With DFT (r2SCAN), we obtain for Au7Cu2 (space group P-31m) a density of states within about 0.2 eV of the Fermi level of 0.257 states/eV per atom.

Calculations on NiVO4 (space group Imma, no. 74) (biaxial ε∥ = -1.2%, (001) plane) with GAM yield a magnetic moment of 0.17 μB per atom.

With DFT (LDA), we obtain for tin ditelluride (space group P-6m2, no. 187) (remark: doubtful) a density of states within about 0.4 eV of the Fermi level of 0.572 states/eV per atom.

With DFT-PBEsol, we obtain for Rh10TiGe5 (space group Pm) a formation energy of -0.59 eV per atom.

Calculations on TeAsI (space group C2/m, no. 12) with r2SCAN+D3(BJ) yield a hole mass (harmonic mean over directions) of 1.106 m_e.

With vdW-DF-cx, we obtain for Ca8BiSbTe4Br2 (space group C222, no. 21) a calculated band gap of 0.71 eV.

With DFT-PBEsol, we obtain for Ba2CdAs2 (space group Ibam) a calculated band gap of 0.57 eV.

Calculations on NdBiSbO4Br (space group I4/mmm, no. 139) with hybrid DFT (HSE06) yield a largest spin moment on one atom of 2.828 μB.

With PET-OMat-S (machine-learned potential), we obtain for V7Mo (space group I4/mmm, no. 139) a bulk modulus of 176 GPa.

Measurements on CaBr2 (Pnnm) find a volume of 32.74 Å³/atom (diffraction). Calculations on calcium bromide (space group Pnma, no. 62) with DFT (LDA) (remark: doubtful: it relaxed to a cell whose proportions differ from the given one's by over 8%) yield a volume of 29.6 Å³ per atom.

With SevenNet-0 (machine-learned potential), we obtain for Hf4C2AsSe (space group P-6m2) a lowest optical phonon at the zone centre (negative if imaginary) of 49.83 cm⁻¹.

With DFT (r2SCAN), we obtain for ScHfNO2 (space group I212121, no. 24) (biaxial ε∥ = -1%, (001) plane) a volume of 12.0 Å³ per atom.

In experiments on USbTe (P4/nmm), the saturation moment per atom is 0.6433 μB (2 K, vibrating-sample magnetometry). Calculations on USbTe (space group P4/nmm, no. 129) with DFT-PBEsol yield a magnetic moment of 0.83 μB per atom.

Calculations on Sr2CN2H2 (space group P-3m1) with DFT (r2SCAN) yield a volume of 17.0 Å³ per atom.

With PET-MAD-S 1.6 (machine-learned potential), we obtain for CsVN2 (space group Fd-3m, no. 227) a shear modulus (Hill average) of 49.59 GPa, a Young's modulus (Hill average) of 128.9 GPa, an elastic constant C11 of 147.7 GPa, an elastic constant C12 of 87.35 GPa, an elastic constant C44 of 69.18 GPa and a Poisson's ratio (Hill average) of 0.300.

Calculations on MoAg7 (space group I4/mmm) with DFT-PBEsol (remark: not the ground state) yield an elastic Debye temperature of 240.9 K.